DFT results

We ran r2SCAN meta-GGA on LiAu3 in P63/mmc and found that its formation energy is -0.36 eV/atom.

When I-AuBr in I41/amd (temperature: 300, carriers: electrons, doping: 19) is calculated with r2SCAN's bands with HSE06's correction to the gap (with spin-orbit coupling), the computed band gap with spin-orbit coupling is 2.29 eV.

When LaAcIn in P63/mmc is calculated with r2SCAN meta-GGA, the magnetic moment is 0.00 μB/atom.

We ran GW (G₀W₀@r2SCAN) on Sr2Cd3O5 in R3m (start: r²SCAN) and found that its computed band gap is 2.16 eV.

When GaSn7 in P-43m is calculated with PBEsol, quasi-harmonic to first order, the mean linear thermal expansion at 300 K by PBEsol is 5.7 10⁻⁶/K, the mean linear thermal expansion from 300 to 1000 K by PBEsol is 6.2 10⁻⁶/K, the mean Grüneisen parameter at 300 K by PBEsol is 0.59 and the thermal pressure coefficient at 300 K by PBEsol is 0.72 MPa/K.

We ran HSE06 hybrid DFT on PtGaSe in P21/c and found that its computed band gap is 0.58 eV.

We ran HSE06 hybrid DFT on wurtzite AlN in P63mc and found that its computed least direct gap is 5.60 eV. Experimentally, it has a band gap of 6.1 eV.

When NaB2N2 in P21 is calculated with r2SCAN+rVV10, the magnetic moment is 0.00 μB/atom.

When OsBe2 in Fd-3m is calculated with DFT (PBEsol), the logarithmic mean energy of the phonons that couple is 20.0 meV, the London penetration depth without defects is 36 nm, the coherence length without defects is 291 nm, the spread of the superconducting gap over the Fermi surface is 59 % and the product of λ and the phonons' mean square energy is 469 meV².

We ran HSE06 hybrid DFT on rock-salt GeS in Fm-3m and found that its computed least direct gap is 0.08 eV. Experimentally, GeS (Pnma) has a smallest direct gap of 1.7 eV (single crystal, 20 K, photoreflectance).

When Pb2IBr2Cl in Pmc21 is calculated with r2SCAN with spin-orbit coupling, the Rashba coefficient of the conduction edge in r2SCAN is 0.49 eV Å, the share of the conduction edge's spins on one axis in r2SCAN is 77 %, the overall share of the conduction edge's spins on one axis in r2SCAN is 77 % and the valley splitting of the valence edge in r2SCAN is 0.000 meV.

When SrPd2Al2 in I4/mmm (wavelength: 633, thickness: 10) is calculated with PBEsol, for the best-conducting or the mean polarisation (remark: above a zero of ε1 at 3.81 eV that is too damped to count), the energy of the lowest plasmon for the best-conducting or the mean polarisation is 12.61 eV.